{"compound": "Co₂PtPd", "space_group": "Pmmm", "system": "nonmagnetic calculation", "method": "r2SCAN meta-GGA", "DOS within ~0.4 eV of E_F [states/eV per atom]": 2.083}
{"compound": "Pt4Ge3Si3", "space_group": "Pm", "method": "DFT-LDA", "DOS within ~0.4 eV of E_F [states/eV per atom]": 0.248}
{"compound": "KFe₂Se₃", "space_group": "Cmcm", "method": "r2SCAN meta-GGA", "DOS within ~0.4 eV of E_F [states/eV per atom]": 0.603, "spin polarisation of the electronic states near the Fermi level [%]": 21.29, "largest single-site spin moment (m_max) [Bohr magnetons]": 2.935, "experimental value": "ordered moment 2.1 μB (for Fe, 5 K, neutron powder diffraction)"}
{"compound": "Au₃Cu₃Sn₅Bi", "space_group": "P3m1", "method": "DFT (PBEsol)", "DOS within ~0.4 eV of E_F [states/eV per atom]": 0.358}
{"compound": "ordered TiSi₀.₅Ge₀.₅", "space_group": "P2₁/m", "system": "ε_biax = +0.5% in the (001) plane", "method": "DFT (PBEsol)", "DOS within ~0.4 eV of E_F [states/eV per atom]": 0.453, "energy relative to the unstrained structure [meV/atom]": 0.649, "average in-plane stress (σ_xx + σ_yy)/2 (tensile > 0) [GPa]": 1.299}
{"compound": "Ni5Se8", "space_group": "C2/m", "method": "DFT (PBE)", "DOS within ~0.4 eV of E_F [states/eV per atom]": 0.603}
{"compound": "Mo₃ReS₈", "space_group": "Pmm2", "method": "r2SCAN+rVV10", "DOS within ~0.4 eV of E_F [states/eV per atom]": 0.230}
{"compound": "Ta₂NbN₃", "space_group": "Imm2", "method": "DFT (PBE)", "DOS within ~0.4 eV of E_F [states/eV per atom]": 0.119}